DFT results

At the PET-OMAD-S (machine-learned potential) level, orthorhombic Ir5 Mo1 Nb1 Ru1 in Pmm2 shows a lowest optical phonon at the zone centre (negative if imaginary) of 114.4 cm⁻¹. At the PBEsol level, rhombohedral H1 Li1 Mg1 Se1 in R3̄m shows a mean electron effective mass of 0.47 electron masses. At the PET-OMAD-S (machine-learned potential) level, calcite-type gallium borate shows a volume of 9 Å³ per atom. Measurements on GaBO3 (R-3c) find a volume of 8.53 Å³/atom (100 K, diffraction). According to HSE06, monoclinic As5 Ce1 in P2₁/m (under 4.5 GPa) has a density of states within about 0.4 eV of the Fermi level of 0.186 states/eV per atom and a largest spin moment on one atom of 0.961 μB. At the GW (G0W0@r2SCAN) level, orthorhombic sulfur dioxide in Aea2 (+2% axial strain along [010] at fixed cross-section) shows a calculated band gap of 7.2 eV. At the TASK level, hexagonal Ba1 O4 Sn3 in P6̄2c shows a mean electron effective mass of 0.62 electron masses. At the GFN1-xTB (tight binding) level, Mo2W2S7Te in P3m1 shows a hole mass (harmonic mean over directions) of 0.923 m_e. According to r2SCAN, rhombohedral Al1 Bi1 Mg2 O6 in R3 has an onset of strong absorption (10 per μm) of 2.822 eV, a reflectance at 589 nm of 16.53 %, a refractive index at 589 nm of 2.370, an extinction coefficient at 589 nm of 0.018, a refractive index at 193 nm of 1.899 and an extinction coefficient at 193 nm of 0.165.